Simulation summary

Within DFT-PBEsol, bismuth antimonate (space group P1, triclinic) is found to have a static dielectric constant of 26. As measured, BiSbO4 (C2/c) has a static permittivity of 19.3 (powder, microwave dielectric measurement).
Within DFT-r2SCAN, Ga2 Mg1 Se2 Te2 (space group C2, monoclinic) is found to have a static dielectric constant of 10.